Computed values

compound	symmetry	method	result	measured
Th3P4-type La₃S₄	-	PBEsol, quasi-harmonic to first order	average linear thermal expansion coefficient from 300 to 1000 K calculated with PBEsol 14.8 ppm/°C; orientationally averaged linear TEC α at T = 300 K (GGA-PBEsol) 14.1 ppm/°C; GGA-PBEsol mean Grüneisen coefficient at 300 K 2.01; thermal pressure coefficient αK_T at 300 K (PBEsol) 3.48 MPa/K	linear thermal expansion coefficient 11.4 10⁻⁶/K, Grüneisen parameter 1.32 (295 K, experimental thermodynamic value from Fütterer et al. 1988)
tetragonal Nd₂BiN	#129	PBEsol, quasi-harmonic to first order	average linear thermal expansion coefficient from 300 to 1000 K calculated with PBEsol 9.7 ppm/°C; orientationally averaged linear TEC α at T = 300 K (GGA-PBEsol) 9.3 ppm/°C; GGA-PBEsol mean Grüneisen coefficient at 300 K 1.22	-